lead aluminate (space group P1) by PBE -> average volume per atom 15.7 Å3/atom; vs experimental value: volume = 14.14 Å³/atom (diffraction)
intermetallic Hf2PdCu (space group Amm2) by PBE -> average volume per atom 18.1 Å3/atom
iron chloride Fe3Cl8 (space group C2) by r²SCAN -> average volume per atom 24.4 Å3/atom
lithium titanium osmium silicide LiTiOsSi (space group F-43m) by PBE -> average volume per atom 13.4 Å3/atom
barium nickel rhenium oxide Ba3Ni3ReO12 (space group Cm) by r2SCAN+U -> average volume per atom 13.2 Å3/atom
neodymium silver telluride NdAgTe2 (space group P-3m1) by r²SCAN -> average volume per atom 30.4 Å3/atom
Ba3TaSb2As3 (space group P63/mcm) by r²SCAN -> average volume per atom 31.5 Å3/atom
rubidium copper indium chloride Rb2CuInCl6 (space group Cmcm) by r2SCAN+rVV10 -> average volume per atom 25.4 Å3/atom
ordered Cd0.5Zn0.5B2S4 (space group P-4) by r²SCAN -> average volume per atom 16.5 Å3/atom
As4Te3 (space group R-3m) by r2SCAN+rVV10 -> average volume per atom 25.7 Å3/atom
K3Ac2Te4I (space group R-3m) by r2SCAN+rVV10 -> average volume per atom 49.9 Å3/atom
ordered Na0.5Li0.5BaF3 (space group R-3) by r²SCAN -> average volume per atom 13.8 Å3/atom
Ti2MoAl (space group F-43m) by PBE -> average volume per atom 16.0 Å3/atom
intermetallic YPdSn (space group P-62m) by PBE -> average volume per atom 22.1 Å3/atom
zinc disulfate (space group C2) by PBE -> average volume per atom 12.6 Å3/atom
perovskite RbPdF3 by r²SCAN -> average volume per atom 15.9 Å3/atom